Simulation summary

## orthorhombic Be2GeSiN4 (C2221)
DFT-HSE06 results
κ_ph(300 K) along a from HSE06 Boltzmann transport calculations: 65.86 W/mK
phononic thermal conductivity κ_ph parallel to the crystallographic b axis at 300 K from the BTE at the HSE06 level: 58.72 W/mK
κ_L along c at 300 K (HSE06, phonon BTE): 80.31 W/mK
phonon mean free path at 50% cumulative lattice thermal conductivity at 300 K (BTE, HSE06): 373.4 nm
orientation-averaged phonon thermal conductivity at 300 K excluding phonon-isotope scattering (BTE with the HSE06 hybrid functional): 74.41 W/mK
Γ_4ph/Γ_total of heat-carrying modes (300 K, BTE, HSE06): 1.4 %

## monoclinic Cs4FeRuO6 (P2/c)
DFT-HSE06 results
remark: without scattering by spins
κ_ph(300 K) along a from HSE06 Boltzmann transport calculations: 0.45 W/mK
phononic thermal conductivity κ_ph parallel to the crystallographic b axis at 300 K from the BTE at the HSE06 level: 0.38 W/mK
κ_L along c at 300 K (HSE06, phonon BTE): 0.88 W/mK
orientation-averaged phonon thermal conductivity at 300 K excluding phonon-isotope scattering (BTE with the HSE06 hybrid functional): 0.57 W/mK
maximum directional lattice thermal conductivity κ_lat at T = 300 K (BTE with HSE06 force constants): 0.88 W/mK

## tetragonal MgBeS2 (P41212)
DFT-HSE06 results
κ_ph(300 K) along a from HSE06 Boltzmann transport calculations: 11.40 W/mK
phononic thermal conductivity κ_ph parallel to the crystallographic b axis at 300 K from the BTE at the HSE06 level: 11.40 W/mK
κ_L along c at 300 K (HSE06, phonon BTE): 16.84 W/mK
phonon mean free path at 50% cumulative lattice thermal conductivity at 300 K (BTE, HSE06): 83.3 nm
orientation-averaged phonon thermal conductivity at 300 K excluding phonon-isotope scattering (BTE with the HSE06 hybrid functional): 13.50 W/mK
Γ_4ph/Γ_total of heat-carrying modes (300 K, BTE, HSE06): 7.5 %

## trigonal SrRu2O6 (P-31m)
DFT-HSE06 results
remark: without scattering by spins
κ_ph(300 K) along a from HSE06 Boltzmann transport calculations: 9.82 W/mK
phononic thermal conductivity κ_ph parallel to the crystallographic b axis at 300 K from the BTE at the HSE06 level: 9.82 W/mK
κ_L along c at 300 K (HSE06, phonon BTE): 4.10 W/mK
orientation-averaged phonon thermal conductivity at 300 K excluding phonon-isotope scattering (BTE with the HSE06 hybrid functional): 8.02 W/mK
largest principal value of the lattice thermal conductivity tensor at 300 K (HSE06): 9.82 W/mK

## cubic Sr6ZrO8 (Fm-3m)
DFT-HSE06 results
κ_ph(300 K) along a from HSE06 Boltzmann transport calculations: 4.46 W/mK
phononic thermal conductivity κ_ph parallel to the crystallographic b axis at 300 K from the BTE at the HSE06 level: 4.46 W/mK
κ_L along c at 300 K (HSE06, phonon BTE): 4.46 W/mK
phonon mean free path at 50% cumulative lattice thermal conductivity at 300 K (BTE, HSE06): 40.1 nm
orientation-averaged phonon thermal conductivity at 300 K excluding phonon-isotope scattering (BTE with the HSE06 hybrid functional): 4.47 W/mK
Γ_4ph/Γ_total of heat-carrying modes (300 K, BTE, HSE06): 6.5 %

## cubic Mg6TiO8 (Fm-3m)
DFT-HSE06 results
κ_ph(300 K) along a from HSE06 Boltzmann transport calculations: 11.57 W/mK
phononic thermal conductivity κ_ph parallel to the crystallographic b axis at 300 K from the BTE at the HSE06 level: 11.57 W/mK
κ_L along c at 300 K (HSE06, phonon BTE): 11.57 W/mK
phonon mean free path at 50% cumulative lattice thermal conductivity at 300 K (BTE, HSE06): 40.8 nm
orientation-averaged phonon thermal conductivity at 300 K excluding phonon-isotope scattering (BTE with the HSE06 hybrid functional): 11.82 W/mK
Γ_4ph/Γ_total of heat-carrying modes (300 K, BTE, HSE06): 4.4 %

## monoclinic NiGeO3 (C2/c)
DFT-HSE06 results
remark: without scattering by spins
κ_ph(300 K) along a from HSE06 Boltzmann transport calculations: 9.10 W/mK
phononic thermal conductivity κ_ph parallel to the crystallographic b axis at 300 K from the BTE at the HSE06 level: 9.21 W/mK
κ_L along c at 300 K (HSE06, phonon BTE): 14.13 W/mK
orientation-averaged phonon thermal conductivity at 300 K excluding phonon-isotope scattering (BTE with the HSE06 hybrid functional): 11.39 W/mK
maximum directional lattice thermal conductivity κ_lat at T = 300 K (BTE with HSE06 force constants): 16.07 W/mK

## orthorhombic Si2ON2 (Cmc21)
DFT-HSE06 results
κ_ph(300 K) along a from HSE06 Boltzmann transport calculations: 76.67 W/mK
phononic thermal conductivity κ_ph parallel to the crystallographic b axis at 300 K from the BTE at the HSE06 level: 98.58 W/mK
κ_L along c at 300 K (HSE06, phonon BTE): 99.00 W/mK
phonon mean free path at 50% cumulative lattice thermal conductivity at 300 K (BTE, HSE06): 229.5 nm
orientation-averaged phonon thermal conductivity at 300 K excluding phonon-isotope scattering (BTE with the HSE06 hybrid functional): 92.89 W/mK
Γ_4ph/Γ_total of heat-carrying modes (300 K, BTE, HSE06): 5.0 %

## ilmenite-type ZnSnO3 (R-3)
DFT-HSE06 results
κ_ph(300 K) along a from HSE06 Boltzmann transport calculations: 7.26 W/mK
phononic thermal conductivity κ_ph parallel to the crystallographic b axis at 300 K from the BTE at the HSE06 level: 7.26 W/mK
κ_L along c at 300 K (HSE06, phonon BTE): 5.06 W/mK
phonon mean free path at 50% cumulative lattice thermal conductivity at 300 K (BTE, HSE06): 40.8 nm
orientation-averaged phonon thermal conductivity at 300 K excluding phonon-isotope scattering (BTE with the HSE06 hybrid functional): 6.59 W/mK
Γ_4ph/Γ_total of heat-carrying modes (300 K, BTE, HSE06): 12.6 %

## triclinic Cu3Nb2O8 (P-1)
DFT-HSE06 results
remark: without scattering by spins
κ_ph(300 K) along a from HSE06 Boltzmann transport calculations: 7.92 W/mK
phononic thermal conductivity κ_ph parallel to the crystallographic b axis at 300 K from the BTE at the HSE06 level: 7.59 W/mK
κ_L along c at 300 K (HSE06, phonon BTE): 4.79 W/mK
orientation-averaged phonon thermal conductivity at 300 K excluding phonon-isotope scattering (BTE with the HSE06 hybrid functional): 6.57 W/mK
maximum directional lattice thermal conductivity κ_lat at T = 300 K (BTE with HSE06 force constants): 8.89 W/mK
experiment: thermal conductivity = 6.1 W/(m K) (polycrystal, 95% dense, 295 K, xenon flash)

## orthorhombic InGa5N6 (Pmn21)
DFT-HSE06 results
κ_ph(300 K) along a from HSE06 Boltzmann transport calculations: 84.49 W/mK
phononic thermal conductivity κ_ph parallel to the crystallographic b axis at 300 K from the BTE at the HSE06 level: 84.08 W/mK
κ_L along c at 300 K (HSE06, phonon BTE): 98.07 W/mK
phonon mean free path at 50% cumulative lattice thermal conductivity at 300 K (BTE, HSE06): 447.9 nm
orientation-averaged phonon thermal conductivity at 300 K excluding phonon-isotope scattering (BTE with the HSE06 hybrid functional): 100.76 W/mK
Γ_4ph/Γ_total of heat-carrying modes (300 K, BTE, HSE06): 3.8 %